## orthorhombic ordered Sc$_{0.25}$Ga$_{0.5}$Al$_{0.25}$N [Cmmm, No. 65]
LDA results
elastic Debye temperature: 814.4 K

## tetragonal BGaP$_2$ [P-4m2, No. 115]
GGA-PBEsol results
elastic Debye temperature: 618.5 K

## AlB2-type NbB$_2$ [P6/mmm, No. 191], under 8 GPa
GGA-PBEsol results
elastic Debye temperature: 915.9 K
experiment: NbB2 (P6/mmm) at ambient pressure: Debye temperature 701 K

## rhombohedral GeTe
GGA-PBEsol results
elastic Debye temperature: 254.2 K
experiment: Debye temperature 215.3 K (rhombohedral, ceramic, 300 K, from elastic constants, derived from ultrasonic sound velocities)

## tetragonal TaRhCo$_2$ [P4/mmm, No. 123]
GGA-PBEsol results
elastic Debye temperature: 485.5 K

## hexagonal close-packed Ru, under 4.5 GPa
GGA-PBEsol results
elastic Debye temperature: 586.1 K
experiment: Ru (P63/mmc) at ambient pressure: Debye temperature 600 K (0 K)

## trigonal AgCuSn$_2$ [P-3m1, No. 164]
GGA-PBEsol results
elastic Debye temperature: 232.0 K

## tetragonal SiS$_2$ [P4$_1$2$_1$2, No. 92]
GGA-PBEsol results
elastic Debye temperature: 350.7 K

## cubic ordered Ta$_{0.5}$Nb$_{0.5}$Mo [Fm-3m, No. 225]
r²SCAN results
elastic Debye temperature: 341.1 K

## Al2Cu [P-3m1]
GGA-PBEsol results
elastic Debye temperature: 480.2 K
experiment: Al2Cu (I4/mcm): Debye temperature 402 K (single crystal, from elastic constants, pulse-echo-overlap elastic constants at 4.2 K)

## rhombohedral Ba$_2$PI [R-3m, No. 166]
GGA-PBEsol results
elastic Debye temperature: 177.9 K

## cubic YS [Fm-3m, No. 225], lattice parameters set to YSe values
r²SCAN results
elastic Debye temperature: 321.1 K
experiment: unstrained YS (Fm-3m): Debye temperature 370 K (from elastic constants, calculated from measured sound velocities, sound velocity)